Task: estimate the GGA-PBEsol result for NbYCd2O6 (Cc, #9).
Answer: calculated minimum direct band gap 2.755 eV

Q: What does GFN1-xTB (tight binding) give for ordered AgCl0.5Br0.5 (R-3m, #166)?
A: The calculated minimum direct band gap is 1.786 eV.

Task: estimate the HSE06@PBE result for SrKCO3F (P-6m2, #187) (-0.75% strain applied along the [0001] axis).
Answer: calculated minimum direct band gap 6.023 eV
Experimentally, unstrained SrKCO3F (P-6m2) has an optical gap of 6.36 eV (single crystal, UV transmission cut-off wavelength).

Q: What does HSE give for ReMo2TaS8 (Pmm2, #25) (-1.5% (010) biaxial strain)?
A: The calculated minimum direct band gap is 2.025 eV.

Task: estimate the PBEsol+D3(BJ) result for Zn6MgO7 (R3m, #160) (+1% (0001) biaxial strain).
Answer: calculated minimum direct band gap 0.983 eV

Q: What does GW (G0W0 from PBE) give for tetragonal perovskite TiBaO3?
A: The calculated minimum direct band gap is 3.739 eV.
Experimentally, it has a smallest direct gap of 3.13 eV (tetragonal, single crystal, 298 K, from k^2 extrapolation, optical absorption edge).

Task: estimate the r²SCAN result for a two-dimensional structure of WSe2.
Answer: calculated minimum direct band gap 1.643 eV

Task: estimate the GGA-PBE result for ordered Zn0.5Cd0.5SnO2 (P4mm, #99).
Answer: calculated minimum direct band gap 1.010 eV

Task: estimate the GGA-PBEsol result for ordered Y3Sc0.5Ga0.5N4 (C2/m, #12).
Answer: calculated minimum direct band gap 0.554 eV

Task: estimate the PBE0@PBE result for α-GeTe (R3m).
Answer: calculated minimum direct band gap 1.194 eV

Q: What does vdW-DF-C09 give for ordered SrZr0.5Hf0.5O3 (Amm2, #38) (relaxed from orthorhombic Amm2)?
A: The calculated minimum direct band gap is 3.830 eV.

Task: estimate the GW (G0W0 from PBE) result for half-Heusler FeTaSb (F-43m, #216) (-3% strain applied along the [110] axis).
Answer: calculated minimum direct band gap 0.987 eV

Q: What does HSE06@PBE give for Sn3Se2O4 (C2, #5)?
A: The calculated minimum direct band gap is 1.797 eV.

Task: estimate the HSE06@PBE result for Li2PdH4 (I4/mmm) (-1.5% biaxial strain in the (001) plane).
Answer: calculated minimum direct band gap 3.329 eV

Task: estimate the GGA-PBE result for berlinite AlPO4 (P3221, #154).
Answer: calculated minimum direct band gap 5.713 eV

Task: estimate the GGA-PBE result for a two-dimensional structure of ordered Hf0.5Ti0.5Se2 (+2.25% equibiaxial in-plane strain) (remark: doubtful: the gap is so narrow that the bands may be crossed or inverted).
Answer: calculated minimum direct band gap 0.144 eV

Q: What does DFT-LDA give for MgPbS2 (Pmmn) (+2% uniaxial strain along [100])?
A: The calculated minimum direct band gap is 1.523 eV.

Task: estimate the HSE06@PBE result for TaBiCd2O6 (R-3, #148).
Answer: calculated minimum direct band gap 3.116 eV

Q: What does PBE0 give for Tl3B2Ta2NbO12 (Amm2, #38)?
A: The calculated minimum direct band gap is 3.874 eV.

Q: What does HSEsol give for In2PAs (Pmn21)?
A: The calculated minimum direct band gap is 0.829 eV.

Q: What does GGA-PBE give for ordered In0.75Ga0.125Al0.125N (P3m1, #156)?
A: The calculated minimum direct band gap is 0.374 eV.

Q: What does HSE06@PBE give for Sn2OH2 (C2/m, #12)?
A: The calculated minimum direct band gap is 0.787 eV.

Task: estimate the r²SCAN result for CsRbSbTlCl6 (F-43m, #216).
Answer: calculated minimum direct band gap 1.427 eV

Task: estimate the HSE result for SnO2 (P42/nmc, #137).
Answer: calculated minimum direct band gap 2.641 eV
In experiments on SnO2 (P42/mnm), the band gap is 3.6 eV (n-type).